First-principles data

tetragonal perovskite BaTiO3
functional: r2SCAN+rVV10
lattice constant a: 3.967 Å
c lattice constant: 4.065 Å
lab value: a = 3.992, c = 4.036 Å (ferroelectric tetragonal perovskite, 300 K)

MoSi2-type OsAl2
functional: r2SCAN+D4
lattice constant a: 3.149 Å
c lattice constant: 8.287 Å
lab value: a = 3.162, c = 8.302 Å

Heusler Rh2CuSn (Fm-3m)
functional: RPBE
lattice constant a: 6.262 Å
lab value: a = 6.146 Å (Heusler)

topaz-OH (Al2SiO4(OH)2) (Pnma)
functional: BLYP
lattice constant a: 9.099 Å
unit cell dimension b: 8.721 Å
c lattice constant: 4.753 Å

Li2GeO3 (Cmc21)
functional: r2SCAN+D4
lattice constant a: 9.551 Å
unit cell dimension b: 5.427 Å
c lattice constant: 4.836 Å
lab value: a = 9.634, b = 5.481, c = 4.843 Å (diffraction, on the paper's own axes)

NaGe3P3 (Pmc2_1)
functional: r2SCAN+rVV10
lattice constant a: 3.618 Å
unit cell dimension b: 8.320 Å
c lattice constant: 10.356 Å
lab value: a = 3.628, b = 8.407, c = 10.332 Å (93 K, diffraction, on the paper's own axes)

Ba5(BO3)3F (Pnma)
functional: revPBE
lattice constant a: 7.839 Å
unit cell dimension b: 15.253 Å
c lattice constant: 10.428 Å
lab value: a = 7.608, b = 14.83, c = 10.287 Å (orthorhombic, Sr5(BO3)3F type, Pnma setting, X-ray diffraction, on the paper's own axes)

BaCuSF (P4/nmm)
functional: RPBE
lattice constant a: 4.191 Å
c lattice constant: 9.228 Å
lab value: a = 4.123, c = 9.033 Å